Crystal  Symmetry  Case  Theory  Remark  Calculated band gap [eV]  expt.
BeB4S7  C2, no. 5  -  DD-RSH-CAM  -  3.42  -
BaCa2Cd6P6  P-31m, no. 162  -  HSE06 hybrid DFT  -  1.47  -
MnAl4As2P2Se  Imm2, no. 44  -  HSE06 hybrid DFT  -  2.16  -
Al4Si3N8  R3m, no. 160  -  HSE06 hybrid DFT  -  2.68  -
ordered K0.5Li0.5C  Pnma, no. 62  -  DD-r²SCANH  -  6.88  -
RbAsP2O7  P-1, no. 2  -  HSE06 hybrid DFT  -  6.50  -
BaSbTe3  P21/c  -  HSE06 hybrid DFT  -  0.00  -
Pd2SeI2  P41212  -  r2SCAN meta-GGA  -  0.82  -
Ga2Al3SI9  P1, no. 1  -  HSE06 hybrid DFT  -  4.15  -
LiAlSi7As2  C2/m  -  HSE06 hybrid DFT  -  1.16  -
Pd2Ga2O7  P2/m, no. 10  -  r2SCAN meta-GGA  -  0.61  -
Ba(BrO3)2·H2O  Cc, no. 9  -  DD-r²SCANH with spin-orbit coupling  -  7.89  -
rhombohedral perovskite BaCeO3  -  -  HSE06 hybrid DFT  -  4.13  BaCeO3 (Pnma): optical gap 4.1 eV (at an unstated temperature, by optical absorption spectroscopy)
ordered BiTa1.5Nb1.5S6  P321, no. 150  -  HSE06 hybrid DFT  without spin-orbit coupling  0.11  -
Sc2OsB2  Cmmm, no. 65  -  r2SCAN meta-GGA  -  0.00  -
TlPbF3  Pnma, no. 62  -  an optimally tuned hybrid with spin-orbit coupling  -  4.61  -
SnSe  P-3m1, no. 164  -  HSE06 hybrid DFT  -  0.83  SnSe (Pnma): band gap 0.9 eV (approximate)
2H delafossite AgCoO2  -  -  r²SCAN+U  -  1.74  -
CdInPS  R3m  no spin  HSE06 hybrid DFT  -  1.32  -
Ag2CdGeS4  I-42m, no. 121  -  HSE06 hybrid DFT  -  1.64  Ag2CdGeS4 (Pna21): band gap 2.32 eV (UV/vis/NIR diffuse reflectance)
BeI2  Ibam, no. 72  -  an optimally tuned hybrid with spin-orbit coupling  -  5.46  -
Ta3H2  Cccm, no. 66  -  r²SCAN+rVV10  -  0.00  -
Na2SbAsSeS3  P1  -  HSE06 hybrid DFT  -  1.65  -
In7Ir9S24  R3, no. 146  -  HSE06 hybrid DFT  -  1.70  -